| compound | symmetry | system | method | result | observed |
|---|---|---|---|---|---|
| hexagonal Ag3Ni2In | P-6m2 | - | SevenNet-l3i5 (machine-learned potential) | cell volume per atom 17 Å³/atom | - |
| tsumoite (bismuth monotelluride) | - | -0.8% (0001) biaxial strain | PBE+D3(BJ) | cell volume per atom 33 Å³/atom | unstrained BiTe (P-3m1): volume = 33.89 Å³/atom (diffraction) |
| orthorhombic SnGe | Fmmm | shear strain of +0.75% between the [010] and [100] directions | DFT-PBE | average nearest-neighbor distance ⟨d_NN⟩ 2.729 angstrom; minimum first-shell distance around Ge 2.598 angstrom; longest Ge bond length in the first coordination shell 2.860 angstrom | - |
| tetragonal LuTaO4 (lutetium tantalate) | P-4m2 | - | DFT (LDA) | cell parameter a 3.504 angstrom; unit cell dimension c 5.163 angstrom; density 11.00 g cm⁻³; average nearest-neighbor distance ⟨d_NN⟩ 2.061 angstrom | LuTaO4 (phase not stated): density = 9.75 g/cm³ |